DFT (PBEsol) run on Ta2TiVC4 in P2/m, +1% biaxial strain in the (010) plane finished: computed band gap Eg = 0.0 eV
DFT (PBE) run on Si₃As₄ in #176 finished: computed band gap Eg = 0.0 eV
LAK run on Pb6SeTe5 in P-3m1 finished: computed band gap Eg = 1.2 eV
optB88-vdW run on WMo₃S₄Se₄ in #156, (0001) biaxial strain, ε = +2% finished: computed band gap Eg = 0.2 eV
PBE0@PBE run on LaGaO₃ in #194 finished: computed band gap Eg = 4.8 eV; vs observed: LaGaO3 (Pnma): band gap = 4.4 eV
r2SCAN meta-GGA run on Cs6AuCuO2 in P-6m2, +1% biaxial strain in the (0001) plane finished: computed band gap Eg = 1.8 eV
AM05 run on Hf₄ZrN₅ in #166, (010) biaxial strain, ε = +2% finished: computed band gap Eg = 0.0 eV
optB88-vdW run on cubic SrTiO3 in Pm-3m finished: computed band gap Eg = 1.8 eV; vs observed: band gap = 3.2 eV (bulk)
DFT (PBEsol) run on LaNi2P2 in I4/mmm, +2% uniaxial strain along [110] finished: computed band gap Eg = 0.0 eV; vs observed: unstrained LaNi2P2 (I4/mmm): band gap = 0 eV (a metal, no gap)
WC run on BiVO₄ in #125, (001) biaxial strain, ε = -1% finished: computed band gap Eg = 1.3 eV
GFN1-xTB (tight binding) run on Nb₂SnMoS₈, isolated sheet, uniaxial ε = +3.2% along the shortest lattice translation finished: computed band gap Eg = 0.0 eV
HSEsol run on trigonal Se in #154 finished: computed band gap Eg = 1.0 eV; vs observed: band gap = 1.84 eV (gray, helical chains)